At the rigid-ion Morse (force field) level, Mn2ZrSnO6 (R3) shows a C44 of 106.5 GPa, a Poisson's ratio (Voigt–Reuss–Hill average) of 0.275, a longitudinal sound speed in the polycrystalline material of 7.155 km/s, a shear sound speed (polycrystalline) of 3.989 km/s and a Debye temperature from elastic constants of 576.3 K.
As measured, In0.5Ga0.5N (alloy, wurtzite, P63mc) has a band gap of 1.75 eV (film, 295 K, optical absorption). At the GW (G0W0 from PBE) level, ordered In0.5Ga0.5N (P3m1, #156) shows a calculated minimum direct energy gap of 0.770 eV.
When BiFeO3 (R3c) is measured, the ordered moment is 3.8 μB (for Fe, approximate). According to TPSS, rhombohedral BiFeO3 (R3c) has a hole eff. mass (directional harmonic avg.) of 2.968 m_e and a maximum spin magnetic moment on a single atom of 3.748 μ_B.
At the GGA-PBEsol level, ordered AlP0.5As0.5 (R3m, #160) (remark: without LO-TO splitting) shows a highest optical phonon frequency at Γ of 417 cm-1.
At the r²SCAN level, CaFeTaO5 (calcium iron tantalum oxide) (C2/c, #15) shows a net spin moment of 0.0 Bohr magnetons per atom.
At the MACE-MPA-0 (machine-learned potential) level, ScInAl2N4 (scandium indium aluminum nitride) (Pm, #6) shows a bulk modulus K of 147 GPa.
According to PET-MAD-S 1.6+D3(BJ) (machine-learned potential), LiCuBr2 (lithium copper bromide) (P-4m2, #115) (+1.5% biaxial strain in the (001) plane) has an average volume per atom of 22 Å³ per atom.
According to vdW-DF2, NiAg2GeO4 (Pmm2, #25) (-2% biaxial strain in the (001) plane) has a net spin moment of 0.1 Bohr magnetons per atom.
At the rSCAN level, TaCrC2 (tantalum chromium carbide) (R-3m, #166) shows a net spin moment of 0.5 Bohr magnetons per atom.
At the SevenNet-l3i5 (machine-learned potential) level, LiZrNbAg intermetallic (Pmm2, #25) shows a ΔHf of 0.2 eV atom⁻¹.
Measurements on TiO2 (P42/mnm) find a volume of 10.41 Å³/atom (diffraction). At the PBEsol+U level, TiO2 (P42nm) shows an average volume per atom of 11 Å³ per atom.
At the MACE-MPA-0 (machine-learned potential) level, TaRu2Co3 (P3m1) shows a ΔHf of 0.2 eV atom⁻¹.
Experimentally, ScPb2NbO6 (alloy, Pm-3m) has a band gap of 3.2 eV (optical absorption edge). At the HSE level, ScPb2NbO6 (scandium lead niobium oxide) (P4/mmm, #123) shows a calculated electronic band gap of 2.4 eV.
At the GGA-PBEsol level, Ir2Co5Ni (C2/m) (+1.6% uniaxial strain along [100], other dimensions held) shows a net spin moment of 1.1 Bohr magnetons per atom.
At the r²SCAN level, CrFeCoCd (F-43m) shows a net spin moment of 2.0 Bohr magnetons per atom.
According to vdW-DF-cx, V4HfS5Se5 (P3m1, #156) has a density of states within about 0.4 eV of the Fermi energy of 0.613 states/eV per atom, a spin polarization P close to the Fermi level of 26.46 % and a maximum spin magnetic moment on a single atom of 0.940 μ_B.